First-principles data

Q: What does r²SCAN give for YSc3 (Pmmn)?
A: The atomic volume is 27.1 Å³/atom.

Task: estimate the r²SCAN result for VRu2Be (P4/mmm).
Answer: atomic volume 12.0 Å³/atom

When UBi (Fm-3m) is measured, the volume is 32.22 Å³/atom (diffraction).
Q: What does r²SCAN+rVV10 give for uranium monobismuthide (R-3m)?
A: The atomic volume is 33.0 Å³/atom.

Experiment gives C4H16N2O8S2Zn (C2/m) a volume of 9.70 Å³/atom (223 K, diffraction).
Q: What does r²SCAN+rVV10 give for C4H16N2O8S2Zn (C2/m)?
A: The atomic volume is 9.1 Å³/atom.

Task: estimate the r²SCAN+rVV10 result for CsNBr (P-3m1).
Answer: atomic volume 39.1 Å³/atom

Task: estimate the r²SCAN result for Rb2KAcF8 (I-4m2).
Answer: atomic volume 19.8 Å³/atom

Experiment gives Pb8Y6OF32 (R-3) a volume of 14.33 Å³/atom (diffraction).
Task: estimate the r²SCAN result for Pb8Y6OF32 (R-3).
Answer: atomic volume 14.6 Å³/atom

Experiment gives CePtSi2 (Cmcm) a volume of 18.99 Å³/atom (diffraction).
Q: What does r²SCAN give for CePtSi2 (Cmcm)?
A: The atomic volume is 19.0 Å³/atom.

Q: What does r²SCAN+rVV10 give for C10H17NO3 (P2_1)?
A: The atomic volume is 7.9 Å³/atom.

Q: What does r²SCAN give for Pt2InSb (Pbcm)?
A: The atomic volume is 20.4 Å³/atom.

Q: What does r²SCAN give for Sc4Au3Ge (R-3m)?
A: The atomic volume is 19.3 Å³/atom.

Task: estimate the r²SCAN result for CsMo6Se7 (R-3).
Answer: atomic volume 24.6 Å³/atom